compound; space group; system; method; volume [Å³/atom]; experiment
CaMgAsN3; Cc; -; DFT-HSE06; 13.3; -
ordered InTe0.5S0.5; R3m; -; optB86b-vdW; 30.9; -
C49 titanium disilicide; Cmcm; -; DFT-PBEsol; 13.9; TiSi2 (Fddd): volume 14.14 Å³/atom (diffraction)
potassium metavanadate; Cm; -; DFT-r2SCAN; 13.4; KVO3 (Pbcm): volume 15.87 Å³/atom (diffraction)
NaBe2Ge3P7; Pmmn; -; DFT-r2SCAN; 19.3; -
tricalcium tungstate; P21/c; -; HSEsol; 12.5; volume 12.91 Å³/atom (diffraction)
Pt12In12Ge16H; P4/mmm; non-spin-polarized; DFT-r2SCAN; 18.8; -
La4GaIr3O12; P-1; -; DFT-r2SCAN; 12.5; -
Ga(OH)2Cl; P1; -; DFT-r2SCAN; 11.8; -
Ti3Te2O12; P-31c; -; DFT-r2SCAN; 11.6; -
LiTlAgInSe4; I-4; -; r2SCAN+rVV10; 27.2; -
vanadium dioxyfluoride; P4/n; -; r2SCAN+rVV10; 15.6; -
Ca3ZnO4; I-43m; -; DFT-r2SCAN; 12.7; -
Zr2Ru5Ga2; Cmcm; -; DFT-r2SCAN; 15.2; -
KHf7TaC2N8; Pm; non-spin-polarized; DFT-r2SCAN; 13.8; -
HgW2S4; P-3m1; -; DFT-r2SCAN; 20.2; -
Cs2Mg2(NH2)Cl5; Amm2; -; r2SCAN+rVV10; 22.4; -
MgHg4SeS4; P21; -; r2SCAN+rVV10; 25.5; -
CsLaTi2O6; Pm-3m; -; r2SCAN+rVV10; 12.5; -
Cu4Ge3O8(AsO4); Pmm2; -; DFT-r2SCAN; 12.4; -
NaSiBO4; Cc; -; DFT-r2SCAN; 10.4; NaSiBO4 (P63): volume 10.25 Å³/atom (diffraction)
YHf2VO8; I222; -; DFT-r2SCAN; 11.6; -
RbZr6O12; R-3; -; DFT-PBEsol; 14.7; -
CuTiS2; R3m; -; optB86b-vdW; 16.2; -
SrSi4O9; Pbcm; -; DFT-r2SCAN; 14.0; -
Zn6Ga5SbSe16; P-4; -; r2SCAN+rVV10; 23.9; -
Mg5Cr7O16; C2221; -; r2SCAN+U; 10.4; -
Ag2MgO2; P-3m1; -; DFT-r2SCAN; 13.6; -
Sc3N2H3; R-3m; -; DFT-r2SCAN; 8.9; -
TiNb2S6; P63/mcm; -; vdW-DF3-opt2; 18.6; -
Pb2LaCl2F5; Cmcm; -; r2SCAN+rVV10; 16.9; -
RuNbO4; I41md; -; DFT-r2SCAN; 11.2; -